First-principles data

orthorhombic Cu3AsS4, substitutional manganese impurity at the arsenic site, site fraction 1/4 / revPBE0 / calculated largest energy gap near the Fermi level: 0.631 eV / calculated gap between the highest occupied and lowest unoccupied levels: 0.631 eV / net spin magnetic moment per cell: 2 μB / maximum spin magnetic moment on a single atom: 3.718 μB; vs experiment: undoped Cu3AsS4 (Pmn21): band gap = 1.24 eV
CoNiZn2 (space group Fm-3m), (110) surface, 6.0 Å film / BEEF-vdW / calculated E_gap: 0.00 eV
RbBrF6 (rubidium hexafluorobromate(V)) (space group R-3m, no. 166), (11-20)-oriented surface, film thickness 7.8 Å / HSE06 hybrid DFT / average nearest-neighbor distance ⟨d_NN⟩: 1.985 angstrom / distance between the top and bottom atomic planes of the slab: 6.809 angstrom / shortest nearest-neighbor distance: 1.801 angstrom
Mo2W2GeSi7 (space group P4mm, no. 99), neutral tungsten-site vacancy (next to 4 Ge and 6 Si), 48-atom cell, μ_i = μ_i(pure element) / HSE06 hybrid DFT (remark: doubtful: it includes the strain energy of another functional's geometry) / E_form: 3.49 eV
ReZrSe4 (space group P-1, no. 2), neutral rhenium-site vacancy, supercell of 36 atoms / optB88-vdW / average DOS within approximately ±0.4 eV of the Fermi level: 0.468 states/eV per atom
PtMn3Nb2 (space group R-3m, no. 166), substitutional gold impurity at the platinum site, site fraction 1/4 / HSE06 hybrid DFT / average DOS within approximately ±0.4 eV of the Fermi level: 0.613 states/eV per atom
CaCo2SiGe (space group I4mm), neutral Ca vacancy, 25-atom cell, from the pure elements / r2SCAN meta-GGA / E_form: 3.54 eV
In2NP (space group P3m1), C substituting for N (site 2 of 4), 1 in 12 / PBE0 (remark: doubtful) / net spin magnetic moment per cell: 0.500 μB / maximum spin magnetic moment on a single atom: 0.130 μB
Ga4AlN3P2 (space group C2), (100) surface, 11.5 Å film / vdW-DF3-opt2 / ionisation energy: 5.56 eV
NiMgSi3 (space group C2/m, no. 12), substitutional copper impurity at the nickel site, site fraction 1/10 / rMS-RPBEl / average DOS within approximately ±0.4 eV of the Fermi level: 0.238 states/eV per atom
Sn3Rh4Ca2Sb (space group C222, no. 21) / BEEF-vdW / average DOS within approximately ±0.4 eV of the Fermi level: 0.522 states/eV per atom
Ga8Te4SeS3 (space group Pm), Bi substituting for Te (site 4 of 4), 1 in 8 / r2SCAN+D3(BJ) / a-axis length: 6.708 angstrom / unit cell dimension b: 3.796 angstrom / unit-cell edge length c: 16.68 angstrom / relative change in mean atomic volume: 0.116 %
Ca2CuO3 (dicalcium cuprate) (space group Immm, no. 71), substitutional zirconium impurity at the copper site, doped with 20% zirconium / optB86b-vdW / average DOS within approximately ±0.4 eV of the Fermi level: 0.252 states/eV per atom
TiZr2Mg2 (space group I4/mmm, no. 139) / EAM (force field) / C44: 46.90 GPa / ν (Hill average): 0.336 / polycrystalline longitudinal sound velocity: 5.289 km s⁻¹ / transverse elastic wave velocity in the polycrystal: 2.631 km s⁻¹ / Debye temperature from elastic constants: 317.5 K
MnTlLi2Br6 (space group P-1, no. 2), (100)-oriented surface, film thickness 15.6 Å / GGA-PBEsol / specific surface energy: 0.14 J/m²
B2 cobalt monosilicide, substitutional titanium impurity at the cobalt site, doped with 25% titanium / v2-sregTM / average DOS within approximately ±0.4 eV of the Fermi level: 0.608 states/eV per atom / near-E_F spin polarization: -19.53 % / net spin magnetic moment per cell: 1.349 μB / maximum spin magnetic moment on a single atom: 0.536 μB
Ta3AsP2 (space group P-6m2, no. 187), (11-20)-oriented surface, film thickness 9.9 Å / mBEEF / average DOS within approximately ±0.2 eV of the Fermi level: 0.361 states/eV per atom
NbS (niobium monosulfide) (space group P3m1, no. 156), substitutional lithium impurity at the niobium site, site fraction 1/18 / r2SCAN meta-GGA / a-axis length: 3.303 angstrom / unit-cell edge length c: 3.309 angstrom / mean distance between the dopant and its 6 nearest neighbours: 2.514 angstrom / relative change in mean atomic volume: 0.073 %
Zn11Yb (space group I41/amd, no. 141), neutral ytterbium on the zinc site (site 1 of 3), Yb-rich limit, 24-atom supercell / optPBE-vdW (remark: doubtful: it includes the strain energy of another functional's geometry) / E_form: -0.10 eV
A15 SnV3 (space group Pm-3n, no. 223), substitutional molybdenum impurity at the vanadium site, site fraction 1/24 / HSE06 hybrid DFT / ΔE_sub: -0.05 eV
Ti2Pt3 (space group Cmcm), (010) surface, 7.1 Å film / GGA-PBEsol / average DOS within approximately ±0.2 eV of the Fermi level: 0.634 states/eV per atom
Mo3Te2Se4 (space group Cm, no. 8) / rev-vdW-DF2 (remark: doubtful) / electron effective mass: 0.57 mₑ
Cd3MgSe4 (space group P3m1, no. 156), neutral cadmium-site vacancy (site 2 of 3), supercell of 32 atoms / GGA-PBEsol (remark: doubtful: the moment doesn't fit the electron count, so bands are partly filled on this k-mesh) / net spin magnetic moment per cell: 0.823 μB / maximum spin magnetic moment on a single atom: 0.150 μB
GaInCu2S4 (space group I-42m, no. 121), substitutional silver impurity at the copper site, doped with 12.5% silver / r2SCAN meta-GGA / a-axis length: 5.450 angstrom / unit-cell edge length c: 10.88 angstrom / mean distance between the dopant and its 4 nearest neighbours: 2.492 angstrom / relative change in mean atomic volume: 1.839 %